First-principles data

rock-salt niobium carbide (Fm-3m, No. 225) / PBEsol / V/N: 11 Å³/atom; vs measured: volume = 11.16 Å³/atom (diffraction)